Simulation summary

Sc<sub>2</sub>Cd intermetallic in Cmcm, keeping the Sc<sub>2</sub>Zn lattice / HSE06 (remark: without LO-TO splitting) / highest zone-center phonon frequency 269 cm⁻¹
gallium aluminum nitride GaAlN<sub>2</sub> in Pmmn, +4.5% shear, axes [010] and [001] / r2SCAN (remark: without LO-TO splitting) / highest zone-center phonon frequency 705 cm⁻¹
calcium gold arsenide CaAuAs in P-6m2, ε_[1-100] = +3%, uniaxial / PBEsol (remark: without LO-TO splitting) / highest zone-center phonon frequency 192 cm⁻¹
V<sub>3</sub>Ru intermetallic in Immm / PBEsol (remark: without LO-TO splitting) / highest zone-center phonon frequency 312 cm⁻¹
yttrium hafnium phosphide Y<sub>2</sub>HfP<sub>3</sub> in I4/mmm / MACE-MPA-0 (machine-learned potential) (remark: without LO-TO splitting) / highest zone-center phonon frequency 332 cm⁻¹
scheelite ScVO<sub>4</sub> / PBEsol (remark: without LO-TO splitting) / highest zone-center phonon frequency 822 cm⁻¹ [experiment: highest zone-centre phonon 826.1 cm⁻¹ (powder, Raman)]
MnFeInGa in Pmmm, -3% biaxial strain in the (010) plane, other dimensions held / SevenNet-l3i5 (machine-learned potential) (remark: doubtful: it relaxed to a cell whose proportions differ from the given one's by over 8%; without LO-TO splitting) / highest zone-center phonon frequency 261 cm⁻¹
HfZr<sub>2</sub>S<sub>2</sub>Se<sub>4</sub> in P3m1, under 1.5 GPa / rVV10 (remark: without LO-TO splitting) / highest zone-center phonon frequency 310 cm⁻¹
Ti<sub>2</sub>AlCu intermetallic in P4/mmm, keeping the Ti<sub>2</sub>AlAg lattice / MACE-MPA-0 (machine-learned potential) (remark: without LO-TO splitting) / highest zone-center phonon frequency 256 cm⁻¹
gamma-Si3N4 in Fd-3m / HSE06 (remark: without LO-TO splitting) / highest zone-center phonon frequency 997 cm⁻¹ [experiment: Si3N4 (P63/m): highest zone-centre phonon 1047 cm⁻¹ (Raman)]
Cd<sub>2</sub>MnI<sub>5</sub>Cl in Cm, ε_[100] = +1.5%, uniaxial / r2SCAN+rVV10 (remark: without LO-TO splitting) / highest zone-center phonon frequency 194 cm⁻¹
TiNbVW intermetallic in F-43m, under 3 GPa / MACE-MPA-0 (machine-learned potential) (remark: without LO-TO splitting) / highest zone-center phonon frequency 257 cm⁻¹